DFT results

Crystal, Space group, Case, Method, Remark, Result, lab value
ordered Mg0.25Zn0.75O, "Pmm2, orthorhombic", +1.5% biaxial strain in the (001) plane, DFT (PBE), -, m_e* 0.20 m_0, -
Sb2S2Te, "I4/mmm, tetragonal", -, DFT (PBE), -, volume 25.9 Å³/atom, -
NiPtGeSi, "Pmc21, orthorhombic", +3% uniaxial strain along [001], DFT (PBEsol), -, "near-Fermi-level density of states (DOS, window half-width ≈ 0.2 eV) 0.245 states/eV per atom; strain energy 6.207 meV/atom; σ (uniaxial, tension positive) 4.394 GPa", -
Cd2SiO4, "I4/mmm, tetragonal", on the lattice of Mg2SiO4, HSE06@PBE, -, theoretical band gap 3.64 eV, -
SnSi2Ge3, "P3m1, trigonal", "-2.4% biaxial strain in the (11-20) plane, other dimensions held", DFT (PBE), -, mean distance to the closest neighbouring atom 2.428 Å; shortest Sn–X distance (X in the first shell) 2.554 Å; maximum first-shell bond length around tin 2.622 Å, -
LiCaAlF6, P-31c, -, DFT-LDA, doubtful: it includes the strain energy of another functional's geometry, enthalpy of formation -3.78 eV atom⁻¹, -
hexagonal close-packed Zr, -, at 4 GPa, DFT-LDA, -, volume 21.0 Å³/atom, Zr (P63/mmc) at ambient pressure: volume = 23.28 Å³/atom (diffraction)
VSr2GaO6, "P4/mmm, tetragonal", -, DFT (PBE), -, theoretical band gap 0.00 eV, -
NaLiAsPN4, I-4, "+1.5% uniaxial strain along [001], other dimensions held", DFT-LDA, -, theoretical band gap 3.81 eV, -
CuW, "Pm-3m, cubic", -, DFT (PBE), -, "near-Fermi-level density of states (DOS, window half-width ≈ 0.2 eV) 1.118 states/eV per atom; avg. Fermi velocity v_F 3.869 10⁵ m/s", -
Fe2OF3, Pmn21, -, DFT (PBEsol), not the ground state; doubtful: it includes the strain energy of another functional's geometry, energy relative to the Amm2 phase -4.56 meV/atom, -
MnSrCO2, "Pmmm, orthorhombic", -, DFT (PBEsol), -, enthalpy of formation -1.05 eV atom⁻¹, -
NiNaO2, "Cmcm, orthorhombic", spins ferromagnetic, r2SCAN meta-GGA, -, spin polarization near the Fermi level 99.23 %; largest on-site spin moment 0.849 μB, "NiNaO2 (monoclinic Jahn-Teller distorted layered structure, C2/m): ordered moment = 1 μB (powder, for Ni, neutron diffraction)"
WZrS4, P-3m1, -, GFN1-xTB (tight binding), doubtful: it relaxed to a cell whose proportions differ from the given one's by over 8%, min. optical phonon freq. at Γ (imag. as negative) 15.98 cm^-1, -
Al4CuNi3, "P4/mmm, tetragonal", -, PET-OMat-S (machine-learned potential), -, min. optical phonon freq. at Γ (imag. as negative) 110.1 cm^-1, -
PtCo6Fe, "P4/mmm, tetragonal", -, DFT (PBEsol), -, net magnetic moment μ 1.60 μ_B/atom, -
FeCaSr2O4, "Pmmm, orthorhombic", -, r2SCAN meta-GGA, -, net magnetic moment μ 0.49 μ_B/atom, -
TiSiC2, P3m1, +1% uniaxial strain along [0001], DFT (PBEsol), -, min. optical phonon freq. at Γ (imag. as negative) 196.7 cm^-1, -
ZnHgSiSe4, "I-4, tetragonal", -, MS2, -, hole conductivity effective mass (directional harmonic mean) 0.810 m_0, -
PbC3, "P-4m2, tetragonal", -, SCAN, -, volume 12.0 Å³/atom, -
Pb2BaP2, "P-3m1, trigonal", -, DFT-LDA, -, volume 29.0 Å³/atom, -
CuVCl2F, "C2/m, monoclinic", at 1.5 GPa, revTPSS, -, largest on-site spin moment 2.490 μB, -
Pt4TaS10, "C2/m, monoclinic", "-3% biaxial strain in the (100) plane, other dimensions held", PBE+D3(BJ), -, mean distance to the closest neighbouring atom 2.382 Å; shortest S–X distance (X in the first shell) 2.360 Å; maximum first-shell bond length around sulfur 2.469 Å, -
rocksalt InN, -, -, DFT-LDA, -, volume 12.4 Å³/atom, InN (P63mc): volume = 15.39 Å³/atom (diffraction)